DFT results

A slab model of the (100) surface of Sr2In2O5 (roughly 14 angstroms thick, using the ordered phase's crystallographic axes, outermost strontium atoms replaced by lead) was studied in HISS, where its E_vac − E_CBM equals 2.2 eV.

Within DFT (r2SCAN), the (001) Cs5AuBr4 surface (space group I4/mmm) (d_slab = 18.0 Å) is found to have an E_vac − E_CBM of 1.7 eV.

the (110) GaAlBi2 surface (space group I-42d) (d_slab = 9.0 Å) was studied in DFT (r2SCAN), where its E_vac − E_CBM equals 3.8 eV.

the (010) NaMn3O6 surface (space group C2/m) (d_slab = 4.2 Å) was studied in DFT (PBEsol), where its E_vac − E_CBM equals 5.0 eV.

the (11-20) Mg2STe surface (space group R3m) (d_slab = 6.4 Å) was studied in mTASK, where its E_vac − E_CBM equals 1.5 eV.

A two-dimensional crystal of Tl2ZrBr6 (space group R-3) (2L) was studied in HISS+SOC, where its E_vac − E_CBM equals 3.7 eV.

the (100) K2NaNbO4 surface (space group I-4) (d_slab = 14.3 Å) was studied in hybrid DFT (HSE06), where its E_vac − E_CBM equals 1.9 eV.

A slab model of the (11-20) surface of BaZnGe (thickness ≈ 9 Å, Sr substituted for the outermost Ba) was studied in r²SCAN-L, where its E_vac − E_CBM equals 3.3 eV.

the (100) CeCuOTe surface (space group P4/nmm) (d_slab = 4.0 Å) was studied in DFT (r2SCAN), where its E_vac − E_CBM equals 3.1 eV.

Within DFT-LDA, the (100) surface of Rb3AuSn4 (space group Pmmn) (10.6 Å film) is found to have an E_vac − E_CBM of 2.7 eV.

the (001) MgCd2SSe2 surface (space group Immm) (d_slab = 11.7 Å) was studied in BLYP, where its E_vac − E_CBM equals 4.9 eV.

Within HLE16, the (11-20) In2Al3P3Sb2 surface (space group R3m) (d_slab = 6.2 Å) is found to have an E_vac − E_CBM of 5.2 eV.

Within r²SCAN+D4, the (100) NaBeP surface (space group P4/nmm) (d_slab = 5.6 Å) is found to have an E_vac − E_CBM of 2.8 eV.

Within hybrid DFT (HSE06), the (110) GeSi2 surface (space group I4_1/amd) (H-terminated 8.3 Å slab) is found to have an E_vac − E_CBM of 3.3 eV.

Within HSE03+SOC, the (010) Cs2PbZn2S4 surface (space group C2/m) (d_slab = 4.0 Å) is found to have an E_vac − E_CBM of 2.1 eV.

The (001) surface of rock-salt KBr (space group Fm-3m) (13.1 Å film) was studied in DFT (r2SCAN), where its E_vac − E_CBM equals 1.2 eV. As measured, KBr (Fm-3m) has an electron affinity of 0.9 eV (published photoelectric threshold minus luminescence-excitation gap).

Within optB88-vdW, a phosphorus substitutional on sulfur (site 2 of 5) in a sheet of ZrSn4S10 (1/20 substitution) (remark: doubtful) is found to have an E_vac − E_CBM of 6.2 eV.

Within DFT (r2SCAN), the (010) surface of InAuZrTe3 (space group P21/m) (8.1 Å film) is found to have an E_vac − E_CBM of 4.4 eV.

Within r²SCAN+SOC, the (001) RbMnO4 surface (space group Pnma) (d_slab = 3.8 Å) is found to have an E_vac − E_CBM of 5.0 eV.

the (100) MgZn2S2Se surface (space group Imm2) (d_slab = 9.7 Å) was studied in hybrid DFT (HSE06), where its E_vac − E_CBM equals 3.2 eV.

A sheet of rhombohedral CrCl3 (space group R-3) (2 layers) was studied in r²SCAN+rVV10, where its E_vac − E_CBM equals 4.9 eV.

the (100) MgCdTe2 surface (space group Pmn2_1) (d_slab = 11.4 Å) was studied in hybrid DFT (HSE06), where its E_vac − E_CBM equals 3.3 eV.

The (101) surface of CsCuF3 (space group P4/mbm) (6.7 Å film) was studied in DFT (r2SCAN), where its E_vac − E_CBM equals 5.0 eV.

A two-dimensional crystal of Hf3S2SeTe3 (space group R3) (2L) was studied in optB88-vdW (remark: doubtful), where its E_vac − E_CBM equals 4.8 eV.